Simulation summary

Within SCAN+rVV10, a neutral Sr vacancy defect in IrPtSr6 (space group #163) (32 atoms per supercell) is found to have a DOS near EF (about ±0.4 eV) of 0.582 states/eV per atom. CuPtF6 (space group P-1) was studied in HSE06 hybrid DFT (remark: doubtful), where its theoretical width of the largest electronic gap close to EF equals 3.493 eV. Within rVV10, CoAlCl6 (space group C2) (remark: doubtful) is found to have an electron band mass of 4.38 m0. Within HSE06 hybrid DFT, Zn replacing Mg in Mg2O5Te (space group #15) (site fraction 1/12) is found to have a unit-cell parameter a of 10.37 angstrom, a b of 5.156 angstrom, a c of 7.161 angstrom, an average distance from the dopant site to its 6 nearest neighbors of 2.157 angstrom and a relative change in volume per atom of 0.127 %. Within HSEsol, PdTiZn2 (space group #216) is found to have a DOS near EF (about ±0.4 eV) of 0.365 states/eV per atom. Within MACE-MPA-0 (machine-learned potential), C3Hf4O2Zr2 (space group #5) is found to have a G_Hill of 103.2 GPa, a Hill-averaged Young's modulus of 263.8 GPa, a highest Γ-point phonon frequency of the simulation cell of 530.4 cm-1, a mixing enthalpy with respect to C2/m Zr6C3O2 and C2/m Hf6C3O2 of 0.325 meV/atom, a νH of 0.279 and a longitudinal acoustic velocity (polycrystalline average) of 5.566 km/s. Ag3Cu4Hf4Pd (space group #107) was studied in DFT (PBEsol), where its ΔHf equals -0.19 eV atom⁻¹. A neutral H interstitial in LiH2SeI (space group Pmma) (40-atom cell, from the pure elements) was studied in DFT (PBEsol), where its ΔEf equals 1.33 eV. Within SOGGA, a neutral Zr vacancy (site 3 of 3) in Zr5C4N (space group C2/m) (30-atom cell, from the pure elements) (remark: doubtful: it includes the strain energy of another functional's geometry) is found to have a ΔEf of 9.55 eV. the (100) Hg3STe2 surface (space group #36) (6.7 Å thin film) was studied in DFT-LDA (remark: doubtful: it includes the strain energy of another functional's geometry), where its surface energy γ equals 0.38 J/m2. A neutral N interstitial in CaInPd (space group #157) (27 atoms per supercell) was studied in r2SCAN meta-GGA, where its maximum atomic displacement in the host lattice equals 0.326 angstrom. Within r2SCAN meta-GGA, the (110) surface of TaOsSb (space group F-43m) (6.5 Å film) is found to have a mean distance to the closest neighbouring atom of 2.610 angstrom, a vertical distance between the film's topmost and bottommost nuclei of 4.811 angstrom and a minimum interatomic distance of 2.528 angstrom. Within HSE06 hybrid DFT, Cd replacing Mg in F6Mg2Sr (space group #162) (site fraction 1/6) is found to have a theoretical width of the largest electronic gap close to EF of 7.855 eV and a theoretical energy of the lowest unoccupied state relative to the highest occupied state of 7.855 eV. Mo substituting for Sn in SnS2 (space group Fd-3m) (1 in 16) was studied in vdW-DF-cx, where its net magnetic moment of the simulation cell (spin only) equals 2 μ_B and its largest on-site spin moment equals 1.361 μ_B. clinopyroxene CoGeO3 was studied in DFT (PBEsol), where its largest on-site spin moment equals 2.546 μ_B. In experiments on it, the ordered moment is 4.39 μB (single crystal, for Co, 3 K, single-crystal neutron diffraction). Within DFT-LDA, the (110) O4SnV surface (space group #109) (9.2 Å thin film) is found to have a DOS near EF (about ±0.2 eV) of 0.422 states/eV per atom, a spin polarization around the Fermi energy of 61.01 % and a largest on-site spin moment of 1.208 μ_B. Within r2SCAN meta-GGA, the (010) surface of Fe2Pt2Pd5 (space group C2/m) (7.6 Å film) is found to have a magnetic moment of 1.02 μ_B/atom. Within PET-OMat-S (machine-learned potential), a neutral Ag antisite on the Cu site in Ag8CuIn3 (space group #156) (48-atom host supercell, chemical potentials taken from the elemental phases) is found to have a ΔEf of -0.31 eV. Within HSE06 hybrid DFT, a (110) film of HfTi2Se (about 10 Å thick (on the ordered crystal's own axes), with Mo for the outermost Ti) is found to have a theoretical energy gap of 0.00 eV. Ga substituting for Hg in CsRbCdHgSb2 (space group P3m1) (1 in 4) was studied in r2SCAN meta-GGA, where its unit-cell parameter a equals 4.844 angstrom, its c equals 11.47 angstrom, its average distance from the dopant site to its 3 nearest neighbors equals 2.747 angstrom and its relative change in volume per atom equals -0.578 %. Within r2SCAN+D3(BJ), a neutral Se antisite on the S site (site 2 of 2) in Hf3S2Se6Zr (space group #156) (36-atom host supercell, chemical potentials taken from the elemental phases) is found to have a ΔEf of 0.49 eV. Within DFT (PBEsol), Al4Ge2Mg2Rh (space group #12) is found to have a unit-cell parameter a of 5.737 angstrom, a b of 5.730 angstrom and a c of 10.14 angstrom. A neutral In vacancy defect (11-fold site) in CoIn5Yb (space group #123) (28 atoms per supercell) was studied in r2SCAN meta-GGA, where its average outward displacement of the defect's nearest neighbors equals -0.139 angstrom and its maximum atomic displacement in the host lattice equals 1.391 angstrom. the (100) Co3Ni3Pd surface (space group #107) (3.8 Å thin film) was studied in DFT (PBEsol), where its E_vac − EF equals 4.55 eV.